Simulation summary

* monoclinic Ge4S2SeTe (space group Cm), freestanding sheet, 1L: rev-vdW-DF2 calculated minimum direct band gap 1.025 eV
* orthorhombic germanium monotelluride (GeTe) (space group Ibam), freestanding sheet, 2L: HSE06 (remark: doubtful: the step to a band edge, which was taken from another method's bands, may not hold here) calculated minimum direct band gap 0.708 eV
* rhombohedral potassium lutetium tetrafluoride (KLuF4) (space group R-3m), (11-20) surface plane, t_film = 5.9 Å: PBE calculated minimum direct band gap 5.828 eV
* rhombohedral BiSbSe2Te (space group R-3m): rVV10 calculated minimum direct band gap 0.265 eV [lab value: BiSbSe2Te (tetradymite solid solution, R-3m): band gap 0.3 eV (77 K, scanning tunneling spectroscopy)]
* indium(III) antimonide (InSb), (110) surface slab, approximately 11 Å thick: PBEsol calculated minimum direct band gap 0.673 eV
* orthorhombic InAlP2 (space group Pmc21): LDA calculated minimum direct band gap 1.515 eV [lab value: Al0.5In0.5P (alloy, F-43m): smallest direct gap 2.61 eV (film, 6e+17 carriers per cm³, p-type cladding layer in laser structure, photoreflectance)]
* tetragonal PbSnO2 (space group I-4m2): HSE06 calculated minimum direct band gap 1.186 eV
* hexagonal gallium(II) sulfide: HSE06@PBE calculated minimum direct band gap 2.667 eV [lab value: smallest direct gap 2.83 eV (single crystal, 298 K, peak position, possibly excitonic, reflection peak)]
* orthorhombic gallium niobate (GaNbO4) (space group Cmmm): HSE06@PBE calculated minimum direct band gap 3.523 eV
* zinc-blende GaP (space group F-43m): PBE calculated minimum direct band gap 1.578 eV [lab value: smallest direct gap 2.8 eV (zincblende, 0 K)]
* tetragonal Sc2S2Se (space group I-4m2), (100) surface plane, t_film = 5.7 Å: HSE06+D3(BJ) (remark: doubtful: the run may have ended in a false, metastable or unconverged electronic or spin state) calculated minimum direct band gap 0.236 eV
* tetragonal InAlN2 (space group I-42d), (110) surface plane, t_film = 6.6 Å: PBEsol calculated minimum direct band gap 1.317 eV [lab value: Al0.5In0.5N (alloy, wurtzite, P63mc): optical gap 2.56 eV (film, sputtered on sapphire, degenerate n-type 10^20-10^21 cm-3, Burstein-Moss shifted)]
* zincblende zinc sulphide, (110) surface plane, t_film = 5.7 Å: HSE06+D3(BJ) calculated minimum direct band gap 3.679 eV [lab value: bulk ZnS (F-43m): band gap 3.7 eV (295 K, optical transmission)]
* tetragonal lithium hexafluoroplatinate(IV) (Li2PtF6) (space group P42/mnm), (001) surface plane, t_film = 9.2 Å: PBEsol calculated minimum direct band gap 2.396 eV
* HfZrS4 (space group P2/m), sheet, 1 layer: HSEsol calculated minimum direct band gap 1.866 eV
* trigonal Zn2SSe (space group P3m1), (11-20) surface plane, t_film = 3.9 Å: HSE06@PBE calculated minimum direct band gap 4.025 eV
* rhombohedral NaLaOSe (space group R3m), (11-20) surface plane, t_film = 12.0 Å: r²SCAN calculated minimum direct band gap 2.223 eV
* rhombohedral WSTe (space group R3m), freestanding sheet, 1L: HSE06 calculated minimum direct band gap 2.254 eV
* Li4AgCuSb2 (space group R3m), (11-20) surface, 6.9 Å film: vdW-DF-C09 (remark: doubtful: the gap is so narrow that the bands may be crossed or inverted) calculated minimum direct band gap 0.129 eV
* B1 strontium sulphide, (001) surface plane, t_film = 14.9 Å: HSE06@PBE calculated minimum direct band gap 3.504 eV [lab value: bulk SrS (NaCl structure, Fm-3m): smallest direct gap 4.83 eV (2 K, at X)]
* rhombohedral Al4C3 (space group R-3m), (11-20) surface, 6.6 Å film: PBE+D3(BJ) calculated minimum direct band gap 1.704 eV
* corundum-type In2O3 (space group R-3c): LDA calculated minimum direct band gap 1.185 eV [lab value: In2O3 (Ia-3): band gap 2.6 eV]
* rhombohedral Li2TaNbO6 (space group R-3), (11-20) surface plane, t_film = 5.2 Å: PBE calculated minimum direct band gap 3.346 eV
* B2 potassium chloride (space group Pm-3m), (110) surface plane, t_film = 7.9 Å: PBEsol calculated minimum direct band gap 4.264 eV [lab value: bulk KCl (rock-salt, Fm-3m): band gap 8.5 eV (approximate)]
* orthorhombic In2GaSb3 (space group Imm2): r2SCAN+rVV10 (remark: doubtful: the gap is so narrow that the bands may be crossed or inverted) calculated minimum direct band gap 0.039 eV
* cubic silver(I) oxide (space group Pn-3m), (111) surface plane, t_film = 11.1 Å: HSE06 calculated minimum direct band gap 1.445 eV [lab value: bulk Ag2O (Pn-3m): band gap 1.2 eV (300 K)]
* BiSb (space group R3m), (11-20) surface, 6.6 Å film: PBEsol calculated minimum direct band gap 0.305 eV
* diamond cubic Si (space group Fd-3m), (111) surface, 12.6 Å film, hydrogen-capped: PBEsol calculated minimum direct band gap 1.661 eV [lab value: bulk Si (Fd-3m): smallest direct gap 3.37 eV (298 K)]
* Pb2SnSe3 (space group P-3m1), (11-20) surface, 4.3 Å film: r2SCAN+rVV10 calculated minimum direct band gap 1.660 eV [lab value: Pb2SnSe3 (alloy, Fm-3m): band gap 0.1 eV (film, doped, 2 K, infrared Landau-level magneto-spectroscopy)]
* wurtzite ZnTe (space group P63mc), (10-10) surface, 14.8 Å film: GLLB-SC calculated minimum direct band gap 2.608 eV [lab value: ZnTe (P63mc): band gap 2.3 eV (nanostructure, micro-photoluminescence of single nanowires at room temperature)]
* orthorhombic lanthanum scandate (space group Pnma), (100) surface plane, t_film = 5.8 Å: PBE calculated minimum direct band gap 3.783 eV [lab value: bulk LaScO3 (Pnma): band gap 6.0 eV (onset of optical conductivity)]
* trigonal CdHgBeTe3 (space group P3m1), (11-20) surface plane, t_film = 8.9 Å: PBE calculated minimum direct band gap 1.229 eV